quartz-type GaPO4, (0001)-plane biaxial strain: +1%; DFT (PBE); energy relative to the unstrained cell 0.285 meV/atom; mean in-plane stress, positive in tension 0.663 GPa
AgBSi in P63/mmc, no. 194; DFT (PBEsol); density of states within about 0.2 eV of the Fermi level 0.145 states/eV per atom
Ni5Pt4Fe2Mn in Pmmm, no. 47; DFT (PBE) (remark: doubtful: it includes the strain energy of another functional's geometry); energy of formation -0.20 eV/atom
CuAu-ordered Ga0.5Al0.5N, (110)-plane biaxial strain: -1.5%; hybrid DFT (HSE06); calculated band gap 4.25 eV
PtNiPd2Ge4 in Pm, no. 6, (001)-plane biaxial strain: -2.4%; DFT-LDA; density of states within about 0.2 eV of the Fermi level 0.337 states/eV per atom; energy relative to the unstrained cell 11.15 meV/atom; mean in-plane stress, positive in tension -5.066 GPa
PdFe in R-3m, no. 166; PET-OMat-S (machine-learned potential) (remark: without LO-TO splitting); top optical phonon 237 cm-1
wurtzite MgO; DFT-LDA; hole mass (harmonic mean over directions) 0.920 m_e; shear modulus (Hill average) 46.97 GPa; Young's modulus (Hill average) 124.8 GPa; elastic constant C11 199.4 GPa; elastic constant C12 104.9 GPa; vs experiment: MgO (Fm-3m): shear modulus 130.2 GPa (experimental value quoted from Sinogeikin and Bass); MgO (cubic, Fm-3m): Young's modulus 320 GPa
FePb2TaO6 in Pmma; DFT (PBEsol) (remark: not the ground state); energy of formation -1.76 eV/atom
VIr3O8 in Cmmm, no. 65; revTPSS; density of states within about 0.4 eV of the Fermi level 0.460 states/eV per atom; spin polarisation near the Fermi level 16.06 %; largest spin moment on one atom 0.892 μB
PdCo3 in C2/m, no. 12, biaxially strained by +1.5% in the (001) plane, cell otherwise fixed; optB88-vdW; density of states within about 0.2 eV of the Fermi level 1.015 states/eV per atom; spin polarisation near the Fermi level -73.35 %; largest spin moment on one atom 1.722 μB
Mo3HfN4 in Cmmm, no. 65; SevenNet-0 (machine-learned potential) (remark: doubtful: it relaxed to a cell whose proportions differ from the given one's by over 8%; without LO-TO splitting); top optical phonon 503 cm-1
Mo2WTaC4 in P-6m2, no. 187; DFT (PBEsol); volume 12.1 Å³/atom
Bi2SSeTe, atomically thin sheet, strained +0.75% along both in-plane axes; DFT (r2SCAN) (remark: doubtful); electron affinity 4.71 eV
Sn3HfSe8 in I-42m, no. 121, (001)-plane biaxial strain: -0.75%; DFT (PBEsol); lattice constant a 6.346 Å; lattice constant c 14.76 Å; density 6.516 g/cm³; mean distance to the nearest neighbour 2.629 Å; shortest distance from Se to its first shell of neighbours 2.577 Å; longest distance from Se to its first shell of neighbours 3.093 Å
Pb2HfTiO6 in I4mm; PET-OMAD-S+D3(BJ) (machine-learned potential); volume 12.8 Å³/atom
IrFe in R-3m, no. 166; DFT (PBE) (remark: doubtful: the average over energy may be far from the value at the Fermi level itself, and can even change the other way); density of states within about 0.4 eV of the Fermi level 0.922 states/eV per atom